First-principles data

compound	symmetry	case	method	result	measured
NiRh4In3	Im-3m	(100) surface	DFT-PBEsol	surface energy 2.0 J/m2	-
MnS2 (manganese disulfide)	R-3m	-	r2SCAN+rVV10	shear modulus 23 GPa; Young's modulus 57 GPa	-
Au7BiCr	Cm	-	DFT-r2SCAN	magnetic moment 0.0 μB/atom	-
Mn3Pt	P-4m2	-	DFT-r2SCAN	density 10.25 g/cm³; cohesive energy 4.31 eV/atom; states at Fermi level 0.59 per eV per atom	-
C2STi5	P63/mmc	-	DFT-r2SCAN	magnetic moment 0.0 μB/atom	-
Mo2O6Sr	P4/m	-	DFT-r2SCAN	formation energy -2.5 eV/atom	-
AlBa4LiMo2O12	Fd-3m	-	DFT-r2SCAN	volume 13 Å³/atom	-
BiNTi3	Pm-3m	-	DFT-r2SCAN	shear modulus 70 GPa; Young's modulus 179 GPa	-
double perovskite CrO6OsSr2	R-3	-	DFT-r2SCAN	largest atomic moment 2.22 μB; magnetisation 0.00 T; lead of parallel spins over the best other order -263 meV per magnetic atom	ordered moment = 2.03 μB (for Cr, 2 K, neutron powder diffraction), saturation moment per atom = 0.022 μB (polycrystal, 4.5 K, vibrating-sample magnetometry up to 35 T)
Au2Ta	P4/nmm	-	DFT-r2SCAN	volume 18 Å³/atom	-
Bi2Cs3Se6Y	C2/m	light: 520, lifetime: 1, gap: HSE06, bands: semilocal	a photovoltaic cell's simulation (drift-diffusion, with HSE06's gap and AMSET on r2SCAN's bands)	cell efficiency under the laser at 520 nm 41.2 %; open-circuit voltage under the laser at 520 nm 1.34 V; short-circuit current per watt under the laser at 520 nm 368 mA/W; fill factor under the laser at 520 nm 83 %	-
TiRuO4	I41md	-	DFT-HSE06	mean altermagnetic splitting in HSE06 0.186 eV	-
FePdSi	Pnma	NSP calculation	DFT-r2SCAN	volume 12 Å³/atom	-
hexagonal GePd2	P-62m	-	DFT-PBEsol	density 10.75 g/cm³; energy above competing phases -67 meV/atom; states at Fermi level 0.22 per eV per atom	density = 10.69 g/cm³ (Fe2P type, X-ray density)
TlSbTe2 (thallium antimony telluride)	R-3m	-	r2SCAN+rVV10	volume 33 Å³/atom	-
V3BO	Cmcm	-	DFT-r2SCAN	formation energy -1.3 eV/atom	-
MoO2 (molybdenum dioxide)	Pbcn	NSP calculation	r2SCAN+rVV10	formation energy -2.1 eV/atom	MoO2 (P21/c): formation enthalpy = -588.9 kJ/mol (298 K)
Ni3S4Zn	Cmc21	-	r2SCAN+rVV10	volume 15 Å³/atom	-
SrW3	Immm	-	DFT-r2SCAN	formation energy 0.2 eV/atom	-
CoGeMoSe6	P1	-	r2SCAN+rVV10	density 5.76 g/cm³; energy above competing phases 53 meV/atom; cohesive energy 3.89 eV/atom; states at Fermi level 0.18 per eV per atom	-
Al2Cs3O46Si14V8Y	P1	-	r2SCAN+U+rVV10	volume 16 Å³/atom	-
AlBCoO4	Pnma	-	r2SCAN+U	bulk modulus 194 GPa	-
Ge5Mn3Zn2	P4/mmm	-	DFT-r2SCAN	density 6.71 g/cm³; energy above competing phases 211 meV/atom; cohesive energy 3.09 eV/atom; states at Fermi level 0.43 per eV per atom	-
Ge7O23H18	R3	-	HSE06+D3	formation energy -1.3 eV/atom	-